Calculated properties

[MS2] orthorhombic barium strontium rhodium hydride (BaSrRhH5) [Imm2, #44], -2.4% uniaxial strain along [100]: energy relative to the unstrained cell = 1.665 meV/atom, uniaxial stress, positive in tension = -1.274 GPa
[r2SCAN+SOC] KYbBr3 [Pm-3m]: mean electron effective mass = 0.38 m_e
[optPBE-vdW] hexagonal barium indium phosphide (BaInP) [P63/mmc, #194]: volume = 31 Å³/atom
[LDA+SOC] orthorhombic Ti-Ru-Al compound TiRuAl [Amm2, #38]: density of states within about 0.4 eV of the Fermi level = 1.040 states/eV per atom
[hybrid DFT (HSE06)] Mn3P [I-4], -1.6% uniaxial strain along [001]: net magnetic moment = 1.6 μB/atom
[CHGNet 0.3.0 (machine-learned potential)] orthorhombic Hf-Ti-Pd-Cu compound Hf2Ti2PdCu [Cmmm, #65], -3.6% biaxial strain in the (001) plane (remark: doubtful: it relaxed to a cell whose proportions differ from the given one's by over 8%): energy relative to the unstrained cell = 10.73 meV/atom, mean in-plane stress, positive in tension = -3.216 GPa
[DFT (r2SCAN)] U3Si [I4/mcm], +1.2% biaxial strain in the (100) plane: lattice constant c = 8.637 Å, density = 16.02 g/cm³, mean distance to the nearest neighbour = 2.870 Å, shortest distance from Si to its first shell of neighbours = 2.956 Å, longest distance from Si to its first shell of neighbours = 3.035 Å, strain normal to the (100) plane = -0.683 %; vs experimental value: unstrained U3Si (D0c, I4/mcm): a = 6.033, c = 8.69 Å; unstrained U3Si (ε, body-centred tetragonal, I4/mcm): density 15.58 g/cm³ (theoretical density)
[MS1] hexagonal tungsten phosphide [P63/mmc, #194]: formation energy = 0.5 eV/atom
[PET-MAD-S 1.6 (machine-learned potential)] monoclinic zirconium tantalum carbide (ZrTa6C7) [C2/m, #12]: bulk modulus = 252 GPa
[rev-vdW-DF2] monoclinic TeSe3O8 [Pm, #6]: calculated smallest direct gap = 3.323 eV
[PBE0-1/3] Ga7P4As3 [R3m]: calculated band gap = 3.1 eV
[DFT (r2SCAN)] hexagonal Hf2CSe [P63/mmc, #194], +2.4% biaxial strain in the (0001) plane: lattice constant a = 3.512 Å, lattice constant c = 12.22 Å, density = 11.40 g/cm³, mean distance to the nearest neighbour = 2.443 Å, shortest distance from Se to its first shell of neighbours = 2.784 Å, longest distance from Se to its first shell of neighbours = 2.784 Å; vs experimental value: unstrained Hf2CSe (P63/mmc): a = 3.42 Å (powder, 303 K, X-ray diffraction)